According to RPBE, the L11 CuPt(011̄2) surface (R3̄m, No. 166) has an adsorption energy of CO by RPBE of -1.52 eV.
At the r2SCAN meta-GGA level, low clinoenstatite MgSiO₃ shows a net moment of 0.00 μB/atom.
At the r²SCAN+rVV10 level, Pt₂NiTe₂ (Ibam, No. 72) shows an energy of formation of -0.15 eV/atom.
At the G₀W₀@r²SCAN level, zircon VScO₄ shows a calculated least direct gap by G0W0 with spin-orbit coupling of 4.68 eV and a calculated excess of the least direct gap over the band gap by G0W0 with spin-orbit coupling of 0.00 eV.
According to r²SCAN0, SnZrO₄ (P2/c, No. 13) has a calculated band gap of 6.60 eV.
According to r2SCAN meta-GGA, the Al₂La₂SrO₇(0 1 0) surface (Cmcm, No. 63) has a surface energy of 0.88 J/m2.
According to r2SCAN meta-GGA, the (001) surface of Hf3BeN (Cmcm) has a surface energy of 2.33 J/m2.
According to HSE06 hybrid DFT, n = 2 Ruddlesden–Popper Ti₂Sr₃O₇ has a volume of 12.8 Å³/atom. As measured, Ti2Sr3O7 (I4/mmm) has a volume of 12.92 Å³/atom (diffraction).
According to r2SCAN meta-GGA, ZrMn2 (P63/mmc) has a net moment of 0.00 μB/atom.
According to the study of doping limits (r²SCAN, against HSE06's band edges), InCd₂LiTe₄ (I4̄2m, No. 121) has a n-type doping limit below the conduction-band bottom of 0.38 eV and a p-type doping limit above the valence-band top of 0.59 eV.
At the r²SCAN+U+rVV10 level, double perovskite WNiBa₂O₆ shows a bulk modulus of 151 GPa.
According to r2SCAN meta-GGA, Rh₂B (Pnma, No. 62) has a bulk modulus of 229 GPa.
According to r²SCAN+rVV10, GeIrSe (P2₁, No. 4) has a density of 10.65 g/cm³, an energy above competing phases of 41 meV/atom and a cohesive energy of 5.25 eV/atom.
According to HSE06+D3, WTe₁₆Se₇O₅₆ (Cm, No. 8) has a net moment of 0.00 μB/atom.
At the r2SCAN meta-GGA level, Sn₂Ni₂NbSc (I4̄2d, No. 122) shows an energy of formation of -0.59 eV/atom.
According to r2SCAN meta-GGA, the Al₅As₃Se₃(1 1 0) surface (Pmm2, No. 25) has a surface energy of 0.86 J/m2.
At the r²SCAN+rVV10 level, Zr₂Ba₃O₇ (I4/mmm, No. 139) (no spin) shows a density of 6.14 g/cm³ and a cohesive energy of 6.76 eV/atom.
According to r²SCAN+U+rVV10, CrOBr (Pmmn) has a volume of 17.4 Å³/atom. In the lab, it shows a volume of 17.40 Å³/atom (diffraction).
At the a hydrogen-like model (on r²SCAN+rVV10's band mass) level, Br at the Te position in ordered CdTe₀.₂Se₀.₈ (P3m1, No. 156) (remark: a hydrogen-like estimate) shows a defect's donor level by HSE06, below the conduction-band bottom of 0.02 eV and a defect's deepest level by HSE06, from the nearer band edge of 0.02 eV.
At the r²SCAN+rVV10 level, Bi₂BaO₆ (P3̄1m, No. 162) shows a volume of 17.2 Å³/atom.
At the HSE06 hybrid DFT level, NbBi₃O₇ (C222₁, No. 20) shows a complexity factor of the electrons in HSE06 of 0.9, an electron mass in HSE06, in the lightest direction of 0.74 mₑ, an electron mass in HSE06, in the heaviest direction of 0.82 mₑ, a least vertical distance from the electrons' band to the next, near its edge, in HSE06 of 0.17 eV, an assured complexity factor of the electrons in HSE06 of 0.8 and an assured density-of-states mass of the electrons in HSE06 of 0.66 mₑ.
At the r2SCAN meta-GGA level, ScBa₂O₄ (I4/mmm, No. 139) shows a shear modulus of 45 GPa and a Young's modulus of 117 GPa.
At the r²SCAN+rVV10 level, SnAgTe₂ (R3̄m, No. 166) shows a bulk modulus of 60 GPa.
According to r²SCAN+rVV10, InZn₂Ti₂ (Cmmm, No. 65) has an energy of formation of -0.25 eV/atom.